Calculated properties

orthorhombic Sc3VO4Cl4 (Fmm2) by r²SCAN+D3(BJ) -> volume 17.9 Å³/atom
tetragonal K4Na4SOSe2 (I4mm) by Hartree-Fock -> volume 28.1 Å³/atom
CN2OS2 (P212121), at 2 GPa by PBEsol+D3 (remark: doubtful: it relaxed to a cell whose proportions differ from the given one's by over 8%) -> volume 14.0 Å³/atom
orthorhombic silver aluminate (Pna21), +3% uniaxial strain parallel to [001] by GGA-PBEsol -> volume 12.6 Å³/atom; vs measured: unstrained AgAlO2 (Pna21): volume 12.73 Å³/atom (diffraction)
tetragonal strontium scandium oxide Sr2Sc2O5 (P4/mmm) by rigid-ion Morse (force field) -> volume 14.8 Å³/atom
trigonal SiGe4C (P3m1), +0.75% uniaxial strain parallel to [1-100] by HSE -> volume 18.8 Å³/atom
tetragonal potassium sodium lithium telluride KNaLi2Te2 (P4mm) by GGA-PBEsol -> volume 26.9 Å³/atom
monoclinic Cs2KRbAg2Sb2 (Pm) by HSE -> volume 40.3 Å³/atom
Pt3ZnGa2 (P4/mmm) by HSE -> volume 14.6 Å³/atom
HgO (R3m) by vdW-DF2 (remark: doubtful: it relaxed to a cell whose proportions differ from the given one's by over 8%) -> volume 19.9 Å³/atom; vs measured: HgO (Imm2): volume 16.13 Å³/atom (diffraction)
tetragonal intermetallic MnCu (P4/mmm) by GGA-PBEsol (remark: doubtful: it relaxed to a cell whose proportions differ from the given one's by over 8%) -> volume 11.7 Å³/atom
MoVW2 (F-43m) by rSCAN -> volume 15.2 Å³/atom
Sr2CoZnO2Se2 (P3m1), -1% uniaxial strain along [11-20] by CHGNet 0.3.0+D3(BJ) (machine-learned potential) (remark: not the ground state) -> volume 20.0 Å³/atom
orthorhombic CsAgSiC (Ama2) by r²SCAN+D3(BJ) (remark: doubtful: it relaxed to a cell whose proportions differ from the given one's by over 8%) -> volume 34.8 Å³/atom
tetragonal indium aluminum phosphide InAlP2 (I-42d) by GGA-PBEsol -> volume 22.7 Å³/atom
monoclinic RbTaSBr4 (C2) by HSE06+D3 (remark: doubtful: it relaxed to a cell whose proportions differ from the given one's by over 8%) -> volume 33.7 Å³/atom
Co4HfTiSi4 (Cmmm) by HSE -> volume 12.7 Å³/atom
monoclinic aluminum niobate (P2/c) by BLYP -> volume 10.7 Å³/atom
tetragonal intermetallic RuAuSn4 (P4/mmm) by r²SCAN+SOC -> volume 22.7 Å³/atom
rhombohedral CdZn4Se4Te (R3m), at a pressure of 1 GPa by HSE -> volume 24.9 Å³/atom
cubic zirconium tantalum carbide ZrTa3C4 (Pm-3m) by optB88-vdW -> volume 11.6 Å³/atom
rhombohedral intermetallic PtRh (R-3m) by r²SCAN -> volume 14.6 Å³/atom
cubic rubidium radium fluoride RbRaF6 (Pm-3), +1% uniaxial strain parallel to [001] by PET-MAD-S 1.6 (machine-learned potential) -> volume 15.2 Å³/atom
tetragonal scandium aluminum nitride Sc3AlN4 (I4/mmm), at a pressure of 5 GPa by PET-OMat-S (machine-learned potential) -> volume 10.6 Å³/atom
A15 Ta3Au (Pm-3n), +0.5% biaxial strain parallel to (001) by MACE-MPA-0 (machine-learned potential) -> volume 17.5 Å³/atom; vs measured: unstrained Ta3Au (Pm-3n): volume 17.78 Å³/atom (diffraction)
monoclinic Ag2SiS3 (C2/c) by r²SCAN -> volume 21.4 Å³/atom
orthorhombic silver antimonide Ag3Sb (Pmmn) by r²SCAN-L -> volume 19.9 Å³/atom; vs measured: volume 19.03 Å³/atom (diffraction)
rhombohedral platinum disulfide (R-3m), -1.2% biaxial strain parallel to (0001) by GFN1-xTB (tight binding) (remark: doubtful: it relaxed to a cell whose proportions differ from the given one's by over 8%) -> volume 16.8 Å³/atom; vs measured: unstrained PtS2 (P-3m1): volume 18.26 Å³/atom (diffraction)
tetragonal AgAuZnGeSe4 (I-4) by N12-SX -> volume 24.8 Å³/atom
orthorhombic intermetallic Cd2Ag3 (Immm), -1.5% uniaxial strain parallel to [001] by AM05 -> volume 17.8 Å³/atom
rhombohedral lanthanum indium telluride LaInTe2 (R3m) by r²SCAN -> volume 38.2 Å³/atom
tetragonal intermetallic NiAg4 (I4/m) by PET-OMat-S (machine-learned potential) -> volume 16.3 Å³/atom